First-principles data

Formula; Space group; Case; Method; Remark; Result; expt.
CsKNaP; P-3m1; -; r2SCAN+D3(BJ); -; energy of formation -0.41 eV/atom; -
EuHg (110); Pm-3m; t_film = 13.4 Å; HISS; doubtful; density of states within about 0.2 eV of the Fermi level 0.608 states/eV per atom; -
AgY4 (101); I4/mmm; t_film = 10.4 Å; SOGGA; doubtful: it includes the strain energy of another functional's geometry; surface energy 1.27 J/m2; -
Cl3Co; R-3; two-dimensional crystal, number of layers: 3; hybrid DFT (HSE06); -; ionization energy 8.27 eV; -
Y3TiGa12; P4/mmm; -; DFT (r2SCAN); -; "lattice constant a 4.179 Å; lattice constant c 16.69 Å"; -
CaO4W; C2/c; Zr_Ca, 1-in-4 replacement; optB88-vdW; doubtful: the moment doesn't fit the electron count, so bands are partly filled on this k-mesh; "net spin moment of the cell 1.218 μB; largest spin moment on one atom 0.713 μB"; -
Ni2B; I4/mcm; Rh substituting for Ni, 1 in 16; hybrid DFT (HSE06); doubtful: it includes the strain energy of another functional's geometry; substitution energy 0.01 eV; -
Cd4S4SeZn (010); Imm2; t_film = 4.1 Å; hybrid DFT (HSE06); -; ionization energy 6.36 eV; -
CsRbSbTl; Imm2; -; DFT (PBEsol); -; energy of formation -0.32 eV/atom; -
NiO3Si; C2/c; neutral v_O (site 3 of 3), supercell size: 40 atoms; DFT (PBEsol); -; "net spin moment of the cell 16 μB; largest spin moment on one atom 1.622 μB"; -
Li2BaGeO4; I-42m; (100) surface, 8.1 Å film; rigid-ion Morse (force field); -; surface energy 0.89 J/m2; -
Pd5Al3; Pbam; Au substituting for Pd (next to 5 Al and 7 Pd), 1 in 20; hybrid DFT (HSE06); -; substitution energy 1.04 eV; -
LiRb2S4V (010); Fddd; t_film = 13.0 Å; DFT (LDA); doubtful: it includes the strain energy of another functional's geometry; surface energy 0.28 J/m2; -
aluminate sodalite Al6Cd4O12S; -; -; DFT (r2SCAN); -; lattice constant a 8.842 Å; a = 8.82 Å (powder)
GeO4Ra2 (001); I4/mmm; t_film = 13.3 Å; hybrid DFT (HSE06); -; computed smallest direct gap 3.033 eV; -
Hf2Se4Te2Ti; Cm; two-dimensional crystal, 1L; MS-B86bl; doubtful: it includes the strain energy of another functional's geometry; energy of formation -1.11 eV/atom; -
KLi2Sb; Pmmn; -; PBE0-1/3; -; volume 27.3 Å³/atom; -
KN3; R-3m; -; hybrid DFT (HSE06); -; "lattice constant a 4.221 Å; lattice constant c 16.24 Å; density 1.613 g/cm³; mean distance to the nearest neighbour 1.600 Å; shortest distance between two atoms 1.174 Å"; KN3 (I4/mcm): density = 2.04 g/cm³ (293 K)
AgAl3As2Se2; P-4m2; -; DFT (r2SCAN); -; energy of formation -0.67 eV/atom; -
CaNaP (110); F-43m; t_film = 14.2 Å; sX-LDA; -; computed band gap 1.44 eV; -
NbW2S3Te3; Cm; neutral S vacancy (site 2 of 3), 27-atom cell; rVV10; -; density of states within about 0.4 eV of the Fermi level 0.428 states/eV per atom; -
cubic Laves phase Cr2Hf; -; neutral v_Cr, supercell size: 24 atoms; AM05; -; density of states within about 0.4 eV of the Fermi level 1.009 states/eV per atom; -
CsIO4; I4_1/amd; -; HSE06+BSE; -; "binding energy of the lowest direct exciton 3.243 eV; energy of the lowest bright exciton 2.871 eV"; -
LaCeCuO4; Cmcm; -; DFT (r2SCAN); doubtful: it includes the strain energy of another functional's geometry; energy of mixing from La2CuO4 and Ce2CuO4 in the I4/mmm structure -33.87 meV/atom; -
Ca2IrLa (010); Pnma; t_film = 14.4 Å; hybrid DFT (HSE06); -; density of states within about 0.2 eV of the Fermi level 0.580 states/eV per atom; -
AlFe3 (0001); P6_3/mmc; t_film = 10.3 Å; DFT (PBEsol); -; "density of states within about 0.2 eV of the Fermi level 0.966 states/eV per atom; spin polarisation near the Fermi level -26.43 %; largest spin moment on one atom 2.390 μB"; -
CaH6LuNa; P-6; neutral v_H (10-fold site), supercell size: 27 atoms; DFT (PBEsol); -; "net spin moment of the cell 1 μB; largest spin moment on one atom 0.058 μB"; -
Ag5Se (10-10); P-62m; t_film = 4.4 Å; DFT (PBEsol); -; "mean distance to the nearest neighbour 2.772 Å; distance between the film's outermost nuclei 2.768 Å; shortest distance between two atoms 2.765 Å"; -
In2Te; -; (100)-oriented film, thickness ≈ 9 Å; hybrid DFT (HSE06); -; computed band gap 0.00 eV; -
AlSiO3; P-31m; -; DFT (r2SCAN); -; energy of formation -2.82 eV/atom; -
Ag3InMg4; P4/mmm; Tl_In, 1-in-4 replacement; optB86b-vdW; -; density of states within about 0.4 eV of the Fermi level 0.278 states/eV per atom; -
ordered MgS0.25Te0.75; Pmm2; P_S, 1-in-4 replacement; MACE-MPA-0 (machine-learned potential); -; substitution energy 1.74 eV; -